Calculated properties

* BaSrO2 (space group R-3m): r2SCAN low-frequency dielectric constant 28.7
* CoNi4Si10 (space group R-3m), +1.5% uniaxial strain along [0001]: PBE density of electronic states g(E) within roughly 0.4 eV on either side of the Fermi level 0.244 states/eV per atom, strain energy Es 1.970 meV/atom, axial stress under uniaxial loading (tensile positive) 3.228 GPa
* Ge5Si (space group P3m1), -1% biaxial strain in the (0001) plane: PBEsol relative change in the (0001) interplanar spacing 0.404 %
* moly disulfide (space group Pa-3), at 1.5 GPa: rev-vdW-DF2 net spin moment 0.43 μB/atom
* ordered Hg0.5Zn0.5S (space group P3m1), -2.4% biaxial strain in the (0001) plane: PBEsol relative change in the (0001) interplanar spacing 1.815 %
* Mo3ReS8 (space group P-6m2): PBE+D3(BJ) volume 17.1 Å³/atom
* WHfSi2O8 (space group Imm2), -1% biaxial strain in the (001) plane: PET-OMat-S (machine-learned potential) strain energy Es 2.656 meV/atom, average in-plane stress (tensile positive) -4.196 GPa
* PdNi3Si4 (space group Pm), +2% uniaxial strain along [001]: PET-OMat-S (machine-learned potential) volume 12.9 Å³/atom
* ordered Ta0.5Nb0.5C (space group P-6m2), +0.8% biaxial strain in the (0001) plane: PET-OMat-S (machine-learned potential) strain energy Es 2.499 meV/atom, average in-plane stress (tensile positive) 3.724 GPa
* MgZnSn2O6 (space group R3): SevenNet-0+D3(BJ) (machine-learned potential) (remark: without LO-TO splitting) highest Γ-point phonon frequency 602 1/cm
* Sb4S3Te3 (space group Immm): PBEsol volume 27.1 Å³/atom
* B1 zirconium(III) nitride: PBE volume 12.1 Å³/atom [measured: volume = 11.99 Å³/atom (diffraction)]